Computed values

Calculations on AgSO₄ in P-1 with DFT-PBEsol yield a lowest zone-center optical phonon frequency (negative if imaginary) of 65.70 cm^-1.
With r2SCAN+rVV10, we obtain for Sr₂Fe₂OS₂H₂ in I4/mmm a net spin moment of 0.89 μ_B/atom.
Calculations on Ir₂CuTa in Fm-3m with DFT-r2SCAN yield a lowest zone-center optical phonon frequency (negative if imaginary) of 157.4 cm^-1.
With HISS+SOC, we obtain for SrMgAgSi2 in I-4m2 a volume of 21.1 A^3/atom.
With DFT-HSE06, we obtain for BeCd2ZnS4 in R3m (+2.4% uniaxial strain along [11-20], other dimensions held) a calculated minimum direct band gap of 2.568 eV.
With SG4, we obtain for Na₃SeO₄H in P-43m a total (electronic + ionic) dielectric constant of 7.6.
Calculations on β-GaS (initial space group P63/mmc) with DFT (LDA) yield a volume of 20.7 A^3/atom. In experiments on it, the volume is 21.57 Å³/atom (diffraction).
Calculations on MgRuNi₂C in P4/mmm with DFT-r2SCAN yield a DOS within ~0.2 eV of EF of 0.251 states/eV per atom.
Calculations on KSeO₂F in P2₁/m (+1.6% [100] uniaxial strain, lateral dimensions fixed) with GW (G₀W₀@r2SCAN) yield a calculated band gap of 7.16 eV.
Calculations on AuPd₅As in P4/mmm with LDA+SOC yield a DOS within ~0.2 eV of EF of 0.499 states/eV per atom.
With DFT (LDA), we obtain for LaZn in Pm-3m a DOS within ~0.2 eV of EF of 0.986 states/eV per atom, a mean Fermi velocity ⟨vF⟩ of 4.482 10⁵ m/s, an arithmetic mean of the Voigt and Reuss shear moduli of 26.92 GPa, an E_VRH of 69.95 GPa, a single-crystal elastic constant C11 of 77.24 GPa and a single-crystal elastic constant C12 of 48.37 GPa.
With vdW-DF-cx, we obtain for Cu₄SnPbTe₆ in Cm a DOS within ~0.4 eV of EF of 0.389 states/eV per atom.
Calculations on YCo₂P₂ in I4/mmm with AM05 (remark: doubtful: it includes the strain energy of another functional's geometry) yield an E_form of -1.14 eV/atom.
Calculations on TiCoSi in P-62m with DFT-r2SCAN yield an E_form of -0.74 eV/atom.
Calculations on ZrPd₂Au in I4/mmm with PBEsol+DMFT yield a max. long-lived d moment (PM state) of 0.000 Bohr magnetons, a maximum instantaneous local moment of a d shell of 0.726 Bohr magnetons and a quasiparticle mass enhancement of 1.006.
With HSEsol, we obtain for Ba₂YO₃F in P4/nmm a CBM effective mass of 0.66 m₀.
With DFT-PBEsol, we obtain for ordered Hg₀.₅Cd₀.₂₅Zn₀.₂₅O in I-42m an E_form of -0.72 eV/atom.
Calculations on GeSe in P4/nmm (in the unit cell of GeS) with optB88-vdW yield a frequency of the highest optical mode at Γ in the computed cell of 109.0 cm^-1.
Calculations on ordered Si₀.₅Ge₀.₁₂₅Sn₀.₃₇₅ in Pmm2 (+1.6% biaxial strain in (010), no Poisson relaxation) with DFT-PBEsol yield a DOS within ~0.2 eV of EF of 0.055 states/eV per atom, a strain energy per atom of 6.180 meV per atom and an average in-plane stress (σxx + σyy)/2 (tensile > 0) of 2.348 GPa.
Calculations on TiNbMoAl in P4mm with GAM yield a volume of 16.4 A^3/atom.
Calculations on Ni2GeO4 in Fd-3m (+2% biaxial strain in the (001) plane, other dimensions held) with DFT-r2SCAN yield a largest atomic spin magnetic moment of 1.683 Bohr magnetons, a strain energy per atom of 11.15 meV per atom and an average in-plane stress (σxx + σyy)/2 (tensile > 0) of 8.572 GPa. Experimentally, unstrained Ni2GeO4 (cubic, Fd-3m) has an ordered moment of 2.2 μB (for Ni, 4.2 K).
Calculations on BaPt₃Ag₂ in P6/mmm with TM yield a volume of 19.8 A^3/atom.
Calculations on CuC₂NH₂I in P-1 with BEEF-vdW (remark: doubtful) yield a CBM effective mass of 2.77 m₀.
With HISS, we obtain for Hf₂GaSb₃ in P-4m2 (under 6 GPa pressure) a DOS within ~0.2 eV of EF of 0.246 states/eV per atom.
With DFT-HSE06, we obtain for Pb₂AlTaO₆ in Pmm2 a calculated band gap of 2.51 eV.
Calculations on ordered BaGe₁.₅Si₀.₅ in P-6m2 with PET-OMAD-S (machine-learned potential) yield a lowest zone-center optical phonon frequency (negative if imaginary) of 63.20 cm^-1.
With PET-MAD-S 1.6 (machine-learned potential), we obtain for K₂SrSnTe₄ in I-42m a lowest zone-center optical phonon frequency (negative if imaginary) of 45.10 cm^-1.
With DFT-r2SCAN, we obtain for BaIrRhO₆ in P312 (uniaxially strained by -1% along [0001]) (remark: without LO-TO splitting) a maximum zone-center phonon frequency (no LO-TO splitting) of 698 cm^-1.
Calculations on Ta₂Ni₄Al₅Ge in I4/mmm with DFT-PBEsol yield a DOS within ~0.4 eV of EF of 0.353 states/eV per atom, an arithmetic mean of the Voigt and Reuss shear moduli of 77.83 GPa, an E_VRH of 202.8 GPa, a frequency of the highest optical mode at Γ in the computed cell of 339.4 cm^-1, a ΔE_mix vs. P4/mmm TaNi₂Al₃ and P4/mmm TaNi₂Ge₃ of -0.202 meV per atom and a Voigt-Reuss-Hill Poisson ratio ν_VRH of 0.303.
With r2SCAN+D3(BJ)-ATM, we obtain for BaAg₂Al₃ in P6/mmm a volume of 21.2 A^3/atom.
With DFT-PBEsol, we obtain for ordered Sr₂AsCl₀.₅Br₀.₅ in P2/m (ε_biax = -1% in the (100) plane) (remark: without LO-TO splitting) a maximum zone-center phonon frequency (no LO-TO splitting) of 178 cm^-1.
With DFT-HSE06, we obtain for ordered Hf₀.₇₅Zr₀.₂₅S₂ in C2/m a calculated band gap of 1.30 eV.